[vdW-DF3-opt2] B1 hafnium nitride, sheared by +1.8% between the [001] and [110] axes (remark: without LO-TO splitting): maximum zone-center phonon frequency (no LO-TO splitting) = 495 cm^-1
[r2SCAN] Zn2SnGeN4 [I-4], +0.5% uniaxial strain along [001] (remark: without LO-TO splitting): maximum zone-center phonon frequency (no LO-TO splitting) = 719 cm^-1
[r2SCAN] CaZn4Se4Te [No. 44], sheared by +1.5% between the [100] and [010] axes (remark: without LO-TO splitting): maximum zone-center phonon frequency (no LO-TO splitting) = 278 cm^-1
[r2SCAN] BaRh2Sn [No. 166] (remark: without LO-TO splitting): maximum zone-center phonon frequency (no LO-TO splitting) = 210 cm^-1
[PBEsol] BePbZn2S4 [No. 121] (remark: without LO-TO splitting): maximum zone-center phonon frequency (no LO-TO splitting) = 533 cm^-1
[PET-OMat-S (machine-learned potential)] ordered Sn0.25Ge0.125Si0.625 [No. 156], (0001) biaxial strain, ε∥ = +1.6%, ε⊥ = 0 (remark: without LO-TO splitting): maximum zone-center phonon frequency (no LO-TO splitting) = 435 cm^-1
[r2SCAN] CaLa2PtN [No. 123] (remark: without LO-TO splitting): maximum zone-center phonon frequency (no LO-TO splitting) = 437 cm^-1
[PBEsol] LaW2Al4 [No. 139] (remark: without LO-TO splitting): maximum zone-center phonon frequency (no LO-TO splitting) = 368 cm^-1
[PBEsol] NaSrInF6 [No. 149] (remark: without LO-TO splitting): maximum zone-center phonon frequency (no LO-TO splitting) = 485 cm^-1
[r2SCAN] Cs2KRbAu4Se4 [No. 44], +1% uniaxial deformation along [100] (remark: without LO-TO splitting): maximum zone-center phonon frequency (no LO-TO splitting) = 230 cm^-1
[PBEsol] rhombohedral KNbO3 [R3m], +1.6% biaxial strain in the (11-20) plane (remark: without LO-TO splitting): maximum zone-center phonon frequency (no LO-TO splitting) = 582 cm^-1; vs observed: unstrained KNbO3 (R3m): highest zone-centre phonon 600 cm⁻¹ (A1(TO) frequency)
[HSE06] BaAu2Ga2 [No. 139], uniaxial strain ∥ [001]: +2.25%, transverse dimensions constant (remark: without LO-TO splitting): maximum zone-center phonon frequency (no LO-TO splitting) = 156 cm^-1
[PBEsol] calcium ferrite-type strontium indate, +2.4% uniaxial deformation along [001] (remark: without LO-TO splitting): maximum zone-center phonon frequency (no LO-TO splitting) = 560 cm^-1
[r2SCAN] Cs2SrMg2S4 [No. 12], (001) plane strained biaxially by +0.8% (remark: without LO-TO splitting): maximum zone-center phonon frequency (no LO-TO splitting) = 388 cm^-1
[MACE-MPA-0 (machine-learned potential)] Sc2IrCu [Fm-3m], +2.4% biaxial strain in the (110) plane (remark: without LO-TO splitting): maximum zone-center phonon frequency (no LO-TO splitting) = 209 cm^-1
[PBEsol] GeSi5C6 [No. 25] (remark: without LO-TO splitting): maximum zone-center phonon frequency (no LO-TO splitting) = 893 cm^-1